spinel CoCr2O4 (Fd-3m)
functional: PBEsol
ΔHf: -1.7 eV atom⁻¹
experiment: formation enthalpy = -1430 kJ/mol (298 K, thermochemical tables)

GdFeO3 (Pnma)
functional: PBEsol
theoretical direct gap Eg^dir: 0.40 eV
experiment: band gap = 2.21 eV (powder, UV-vis absorption)

LaRu4P12 (Im-3, cubic)
functional: vdW-DF3-opt2
magnetization M: 0.0 μB/atom

kalininite (ZnCr2S4)
functional: revPBE
ΔHf: -0.7 eV atom⁻¹

ZnWO4 (P2/c)
functional: optB88-vdW
ΔHf: -2.2 eV atom⁻¹
experiment: formation enthalpy = -1235 kJ/mol (298 K)

Ag2MoO4 (Fd-3m)
functional: revPBE
remark: of the electrons alone, at long wavelengths
refraction index: 2.18
birefringence Δn: 0.000

layered LiVO2
functional: rev-vdW-DF2
remark: in its own antiferromagnetic order
magnetization M: 0.0 μB/atom

Y3Ga5O12 (Ia-3d)
functional: BEEF-vdW
rigidity modulus μ of the isotropic aggregate: 80.2 GPa
isotropic Young's modulus: 204 GPa
isotropic Poisson's ratio: 0.273
elastic constant C11: 247 GPa
elastic constant C12: 101 GPa
elastic constant C13: 101 GPa
experiment: shear modulus = 92 GPa (garnet, single crystal, average from measured elastic constants, Brillouin scattering), Young's modulus = 235 GPa (garnet, single crystal, average from measured elastic constants, Brillouin scattering), Poisson's ratio = 0.28 (garnet, single crystal, average from measured elastic constants, Brillouin scattering), C11 = 290 GPa (garnet), C12 = 117.3 GPa (ultrasonic velocities)

B19 TiPt (Pmma, orthorhombic)
functional: optB86b-vdW
magnetization M: 0.0 μB/atom

Cs2Ba3(P2O7)2 (P2_12_12_1, orthorhombic)
functional: revTPSS
volume: 18 Å3/atom
experiment: volume = 17.60 Å³/atom (296 K, diffraction)

PrPt2 (Fd-3m, cubic)
functional: PBE
ΔHf: -1.0 eV atom⁻¹

SrHfO3 (Pnma, orthorhombic)
functional: r2SCAN0
theoretical energy band gap: 7.0 eV
experiment: SrHfO3 (Pnma): band gap = 6.1 eV (film, spectroscopic ellipsometry)